First-principles data

formula, space group, case, experiment, theory, remark, result
KHgN3O6, R3, -, -, BEEF-vdW, -, average volume per atom 16.0 Å3/atom
tetragonal SnAuCu, I4/mmm, +1% (001) biaxial strain, -, r²SCAN+SOC, -, average volume per atom 18.1 Å3/atom
orthorhombic NbTi₂N₃, Immm, -2% (010) biaxial strain, -, LAK, -, D(E) averaged from about 0.2 eV below to about 0.2 eV above E_F 0.407 states/eV per atom
trigonal Nd₂CN₂O₂, P-3m1, -, -, DFT-PBEsol, -, average volume per atom 14.9 Å3/atom
Sr2Ag2PSb, P-6m2, -, -, MACE-MPA-0 (machine-learned potential), -, single-crystal elastic constant C44 27.61 GPa; isotropic Poisson ratio (VRH) 0.265; longitudinal wave speed c_L in a polycrystal 3.804 km s⁻¹; isotropic aggregate V_S 2.151 km s⁻¹; Debye temperature Θ_D from the average sound velocity 239.8 K
tetragonal NbRb₃O₄, I-42m, -, -, DFT-PBEsol, -, average volume per atom 23.9 Å3/atom
tetragonal NiZrGe, P4/nmm, 15 GPa, -, DFT-PBEsol, -, average volume per atom 14.3 Å3/atom
hexagonal LuBr₃, P6₃/m, -, -, HSE06+D3, -, calculated E_g^dir 4.602 eV
trigonal Na₂KCl₃, P-3m1, -, -, DFT-PBEsol, -, unit-cell edge length a 4.096 Å; unit-cell edge length c 10.13 Å; theoretical density 2.159 g/cc; average nearest-neighbor distance 2.872 Å
trigonal VW₅N₆, P3m1, -, -, DFT (r2SCAN), -, theoretical density 12.68 g/cc; average nearest-neighbor distance 1.955 Å; unit-cell edge length a 2.921 Å; unit-cell edge length c 18.68 Å; mean bond length between the V site and its 4 nearest neighbours 1.867 Å
γ′-AlNi₃, -, -, "shear modulus = 77.3 GPa (L1_2), Young's modulus = 200 GPa, C11 = 227 GPa (γ'), C12 = 149 GPa (L1_2, extrapolated to 0 K), C44 = 120 GPa (γ'), Poisson's ratio = 0.305 (cubic L12, ceramic, 300 K)", MACE-MPA-0 (machine-learned potential), -, VRH shear modulus G 75.22 GPa; Young's modulus (Voigt–Reuss–Hill average) 195.2 GPa; single-crystal elastic constant C11 207.8 GPa; single-crystal elastic constant C12 136.8 GPa; single-crystal elastic constant C44 123.7 GPa; isotropic Poisson ratio (VRH) 0.297
monoclinic ordered Al₀.₂₅Ga₀.₇₅P₀.₅As₀.₅, Cm, 3 GPa, -, PBEsol+D3, -, average volume per atom 20.7 Å3/atom
monoclinic Pb₂GeO₄, P2₁/c, -, -, DFT-PBEsol, -, hole effective mass (harmonic mean over directions) 1.736 mₑ
orthorhombic HfO₂, Pmn2₁, under +3.38% shear between [100] and [010], unstrained HfO2 (phase not stated): smallest direct gap = 5.9 eV, MVS, -, calculated E_g^dir 4.866 eV
monoclinic Au₂SrBa₃O, C2/m, [010] axis strained uniaxially by -0.5%, -, vdW-DF-cx, -, D(E) averaged from about 0.2 eV below to about 0.2 eV above E_F 0.750 states/eV per atom
Ni2BrCl3, P1, P1 order with 36% unlike pairs, -, DFT (LDA), doubtful: it includes the strain energy of another functional's geometry, heat of formation -0.60 eV per atom
Na2MnSiSe4, P-4, +0.5% biaxial strain in the (100) plane, -, DFT-PBEsol, -, magnetic moment per atom 0.00 μB/atom
trigonal Sn₆Se₅Te, P-3m1, -, -, rMS-RPBEl, -, calculated band gap 0.00 eV
C6H10N2O4, Ibam, at 8 GPa, -, r²SCAN+D3(BJ), -, hole effective mass (harmonic mean over directions) 5.474 mₑ
rhombohedral In₂ZnGeO₆, R3, [0001] axis strained uniaxially by -2.4%, -, hybrid DFT (HSE06), -, calculated band gap 3.29 eV
t-Se, -, "+4.5% strain along [11-20], no Poisson relaxation", -, r²SCAN+D3(BJ), -, average nearest-neighbor distance 2.379 Å; min. Se–1NN distance 2.379 Å; distance from selenium to the furthest atom in its first coordination sphere 2.382 Å
hexagonal Al₂CuPtTi₂, P-6m2, [1-100] axis strained uniaxially by -0.8%, -, CHGNet 0.3.0 (machine-learned potential), -, average volume per atom 15.2 Å3/atom
tetragonal La₂S₂Te, I4/mmm, -, -, hybrid DFT (HSE06), -, calculated E_g^dir 1.991 eV; median of the optical transition energies 4.864 eV
trigonal ordered Ga₀.₅Al₀.₅Se₀.₈₇₅S₀.₁₂₅, P3m1, -, -, HSE06+D3, -, average volume per atom 24.8 Å3/atom
tetragonal Fe₂La₃O₇, I4/mmm, -, -, MACE-MPA-0 (machine-learned potential), -, single-crystal elastic constant C44 51.68 GPa; isotropic Poisson ratio (VRH) 0.319; longitudinal wave speed c_L in a polycrystal 5.637 km s⁻¹; isotropic aggregate V_S 2.905 km s⁻¹; Debye temperature Θ_D from the average sound velocity 408.7 K
monoclinic HgCN₂, P2₁/c, -, -, LAK, -, E_onset (α = 10 μm⁻¹) 3.356 eV; optical reflectivity at a wavelength of 589 nm 15.78 %; n(589 nm) 2.318; extinction coefficient κ (λ = 589 nm) 0.000; n(193 nm) 2.234; extinction coefficient κ (λ = 193 nm) 1.125
trigonal TlMgO₆Br, P312, -, -, r²SCAN-L, -, average volume per atom 11.8 Å3/atom
hexagonal RuZrSi, P-62m, "+4.5% strain along [11-20], no Poisson relaxation", -, DFT-PBEsol, -, n(193 nm) 2.057; extinction coefficient κ (λ = 193 nm) 2.128
tetragonal Li₅PO, P4/mmm, -, -, DFT-PBEsol, -, heat of formation -1.06 eV per atom
Ag6AsPS8, Pm, -, -, DFT (r2SCAN), doubtful: the result may have an error that comes from the set-up or the analysis, d_avg (S site to first-shell neighbours) 2.381 Å
γ′-Co₄N, -, 8 GPa, -, WC, -, magnetic moment per atom 1.22 μB/atom
orthorhombic ordered Zn₀.₇₅Hg₀.₂₅Se, Pmm2, ordered Pm structure, -, PBEsol+D3(BJ), doubtful: it includes the strain energy of another functional's geometry, energy difference ΔE with respect to the Pmm2 ordered configuration 0.024 meV per atom